| formula | space group | case | method | remark | result | lab value |
|---|---|---|---|---|---|---|
| Sn2GePb | R3m | - | PET-MAD-S 1.6 (machine-learned potential) | - | shear modulus (Hill average) 18.12 GPa; Young's modulus (Hill average) 47.51 GPa; elastic constant C11 70.55 GPa; elastic constant C12 29.90 GPa; elastic constant C13 25.57 GPa; elastic constant C33 74.34 GPa | - |
| CoCrSi2 | P21 | - | DFT (PBE) | - | shortest distance from Co to its first shell of neighbours 2.273 Å; longest distance from Co to its first shell of neighbours 2.868 Å | - |
| CoAgAl | P3m1 | (0001) biaxial strain, ε = +2.4% | DFT (PBE) | - | magnetic moment 0.34 μB/atom | - |
| V5SiBi2 | I4/mcm | - | DFT (PBE) | - | formation energy 0.09 eV/atom | - |
| cubic perovskite KMnF3 | Pm-3m | - | DFT (PBE) | - | shear modulus (Hill average) 26.84 GPa; Young's modulus (Hill average) 70.42 GPa; largest spin moment on one atom 4.138 μB; Poisson's ratio (Hill average) 0.312; longitudinal speed of sound in a polycrystal 5.452 km/s; transverse speed of sound in a polycrystal 2.850 km/s | shear modulus = 30.96 GPa (perovskite, single crystal, 298 K, Hill average of single-crystal constants, ultrasonic pulse), ordered moment = 5 μB (perovskite, for Mn), Poisson's ratio = 0.294 (perovskite, single crystal, 298 K, Hill average of single-crystal constants, ultrasonic pulse), longitudinal speed of sound = 5.581 km/s (perovskite, single crystal, 298 K, Hill average of single-crystal constants, ultrasonic pulse), transverse speed of sound = 3.014 km/s (cubic perovskite, 298 K, Hill average of single-crystal elastic constants, ultrasonic pulse) |
| CaSc$_{2}$ZrO$_{6}$ | R32 | - | SevenNet-l3i5 (machine-learned potential) | - | volume 12.6 Å³/atom | - |
| hcp Rh | P63/mmc | +0.5% uniaxial strain along [0001] | DFT (PBE) | doubtful | mean Fermi velocity 3.690 10⁵ m/s | - |
| In6AsSb5 | P3m1 | +1% biaxial strain in the (0001) plane | PBEsol+D3(BJ) | - | volume 33.4 Å³/atom | - |
| HfMo$_{3}$N$_{4}$ | C2/m | - | DFT (PBEsol) | - | formation energy -1.10 eV/atom | - |
| orthorhombic cesium lead bromide | Pnma | - | LAK | - | volume 38.7 Å³/atom | volume = 39.66 Å³/atom (293 K, diffraction) |
| zinc silicon nitride (ZnSiN$_{2}$) | P3m1 | +3.6% (0001) biaxial strain, out-of-plane dimension fixed | DFT (PBEsol) | - | energy relative to the unstrained cell 34.36 meV/atom; mean in-plane stress, positive in tension 13.75 GPa | - |
| InCu$_{3}$O$_{2}$ | R$\bar{3}$m | P = 10 GPa | DFT (PBEsol) | - | density of states within about 0.2 eV of the Fermi level 0.139 states/eV per atom | - |
| SiGe | Ama2 | +1.5% shear deformation between [001] and [010] | GW (G0W0 from PBE) | - | computed smallest direct gap 0.830 eV | - |
| Hf$_{3}$Zr$_{2}$O$_{4}$N | R3m | - | DFT (PBE) | doubtful: it includes the strain energy of another functional's geometry | formation energy -2.08 eV/atom | - |
| Rb$_{2}$Ni$_{2}$V$_{4}$O$_{13}$ | C2/m | - | PBE+U | - | largest spin moment on one atom 1.780 μB | - |
| HfZrCuP | P2$_{1}$/m | - | MACE-MPA-0 (machine-learned potential) | - | volume 16.7 Å³/atom | - |